We ran DFT-PBEsol on strontium vanadium manganese oxide (Sr3VMnO8) (space group R3m, No. 160) and found that its calculated Eg is 1.08 eV.
When rubidium potassium niobium oxide (Rb2KNbO8) (space group I-42m, No. 121) is calculated with DFT-PBEsol, the C33 is 41.84 GPa, the C44 is 10.82 GPa, the Poisson's ratio (Hill) is 0.318, the polycrystalline longitudinal sound velocity is 3.667 km s⁻¹, the transverse elastic wave velocity in the polycrystal is 1.893 km s⁻¹ and the Debye temperature ΘD from the average sound velocity is 250.8 K.
We ran MACE-MPA-0 (machine-learned potential) on BaAl2RuO6 (space group R32) and found that its lowest optical phonon frequency at Γ (imaginary shown as negative) is -268.4 cm-1.
When Pt2Mo-type MoNi2 (space group Immm, No. 71) (-1% biaxial strain in the (001) plane) is calculated with DFT-PBEsol, the density of states N(E) averaged over approximately EF ± 0.2 eV is 0.694 states/eV per atom, the average Fermi velocity is 3.867 10⁵ m/s, the E_strain is 3.691 meV atom⁻¹ and the average in-plane normal stress (+ tensile, − compressive) is -4.815 GPa.
When the Zr-Ta-Al compound ZrTaAl4 (space group Imma, No. 74) is calculated with MACE-MPA-0 (machine-learned potential), the E_f is -0.37 eV atom⁻¹.
Experiment gives unstrained MgO3Ti (R-3) a volume of 10.25 Å³/atom (diffraction). When geikielite (MgO3Ti) (-2% uniaxial strain along [11-20]) is calculated with DFT-PBEsol, the volume is 10.1 Å3/atom.
When CIn2O (space group P3m1, No. 156) is calculated with SevenNet-0 (machine-learned potential) (remark: without LO-TO splitting), the highest phonon wavenumber at q = 0 (without LO–TO splitting) is 568 cm-1.
We ran DFT-PBE on TaWAl10 (space group P312) (+2.4% uniaxial strain along [11-20]) (remark: doubtful) and found that its density of states N(E) averaged over approximately EF ± 0.4 eV is 0.303 states/eV per atom.
We ran PET-OMat-S (machine-learned potential) on palladium nickel silicide (PdNiSi4) (space group R-3m, No. 166) (remark: doubtful: it relaxed to a cell whose proportions differ from the given one's by over 8%) and found that its C44 is 27.84 GPa, its Poisson's ratio (Hill) is 0.388, its polycrystalline longitudinal sound velocity is 5.816 km s⁻¹, its transverse elastic wave velocity in the polycrystal is 2.490 km s⁻¹ and its Debye temperature ΘD from the average sound velocity is 340.9 K.
We ran PET-MAD-S 1.6 (machine-learned potential) on magnesium cadmium zinc sulfide (MgCd3Zn2S6) (space group P3m1, No. 156) and found that its E_f is -1.01 eV atom⁻¹.
When hafnium iron carbide (HfFe2C) (space group Fm-3m, No. 225) is calculated with DFT-PBEsol, the E_f is 0.69 eV atom⁻¹.
Experiment gives HfIr3 (Pm-3m) a bulk modulus of 279 GPa (powder, high-pressure X-ray diffraction). When HfIr3 (space group Pm-3m) is calculated with optB88-vdW, the bulk elastic modulus is 281 GPa.
We ran MACE-MPA-0 (machine-learned potential) on VAlO3 (space group R32) and found that its volume is 9.6 Å3/atom.
We ran AM05+SOC on Au (space group Im-3m, No. 229) and found that its average Fermi velocity is 13.25 10⁵ m/s.
We ran AM05 on tungsten molybdenum oxide (WMoO6) (space group P4/n, No. 85) (-1.5% uniaxial strain along [100]) and found that its calculated direct band gap is 0.732 eV.
We ran DFT (r2SCAN) on CMoSZr (space group P-6m2, No. 187) and found that its density of states N(E) averaged over approximately EF ± 0.2 eV is 0.479 states/eV per atom.
We ran DFT-PBE on hafnium zirconium oxide (HfZrO4) (space group P-4m2, No. 115) (-1.5% uniaxial strain along [001]) and found that its E_strain is 2.334 meV atom⁻¹ and its σ_uniaxial (tensile > 0) is -4.254 GPa.
We ran GW (G₀W₀@PBE) on cadmium zinc tin oxide (CdZnSn2O6) (space group R3, No. 146) and found that its calculated Eg is 2.59 eV.
When gallium antimonide (GaSb) (space group Pa-3, No. 205) is calculated with rev-vdW-DF2, the density of states N(E) averaged over approximately EF ± 0.4 eV is 0.186 states/eV per atom.
When Ge3Ni3PtSi (space group Pm, No. 6) is calculated with SCAN (remark: doubtful: it includes the strain energy of another functional's geometry), the E_f is -0.44 eV atom⁻¹.
When zirconium hafnium silicide (ZrHfSi4) (space group C2/m, No. 12) is calculated with DFT-PBEsol, the density of states N(E) averaged over approximately EF ± 0.4 eV is 0.285 states/eV per atom.
When Li2Na2SeTe (space group R3m, No. 160) is calculated with DFT (LDA), the electron effective mass is 0.26 mₑ.
When a nanosheet of cadmium selenide (CdSe) is calculated with hybrid DFT (HSE06), the IP is 5.52 eV.
We ran revTPSS on Na2HCl (space group R-3m) (+1% biaxial strain in the (0001) plane) and found that its E_strain is 0.402 meV atom⁻¹ and its average in-plane normal stress (+ tensile, − compressive) is 0.485 GPa.
When LiBe2SiGe (space group P4/nmm) is calculated with PET-OMAD-S (machine-learned potential), the volume is 13.9 Å3/atom.
We ran HSE06@PBE on AgBO2 (space group I-42d, No. 122) and found that its calculated direct band gap is 3.195 eV.
Measurements on unstrained Zr (P63/mmc) find a volume of 23.28 Å³/atom (diffraction). We ran DFT (r2SCAN) on α-Zr (space group P6_3/mmc, No. 194) (+3% biaxial strain in the (10-10) plane) and found that its volume is 24.4 Å3/atom.
We ran revPBE+D3(BJ)+U on a nanosheet of tin copper oxide (SnCuO2) (+1.2% uniaxial strain in its plane, at right angles to a shortest lattice vector) (remark: doubtful) and found that its density of states N(E) averaged over approximately EF ± 0.2 eV is 0.313 states/eV per atom.
We ran DFT (r2SCAN) on niobium tungsten silicide (NbW2Si6) (space group C222, No. 21) (+2% uniaxial strain along [100]) and found that its volume is 13.9 Å3/atom.
When MoS3Se5W3 (space group Cm, No. 8) (+1.6% biaxial strain in the (100) plane, other dimensions held) is calculated with DFT (LDA), the calculated direct band gap is 1.368 eV.
We ran TPSS on cadmium zinc telluride (Cd5ZnTe6) (space group R3, No. 146) and found that its volume is 34.7 Å3/atom.
As measured, HfTiO4 (orthorhombic, Pbcn) has a refractive index of 2.2 (film, at 550 nm, annealed, XPS Hf:Ti 0.38:0.62). When hafnium titanium oxide (HfTiO4) (space group P-4m2, No. 115) (on the lattice of HfZrO4) is calculated with DFT-PBEsol, the lowest optical phonon frequency at Γ (imaginary shown as negative) is -164.9 cm-1, the ⟨ε∞⟩ is 6.853, the directionally averaged long-wavelength refractive index is 2.618 and the ne − no is -0.375.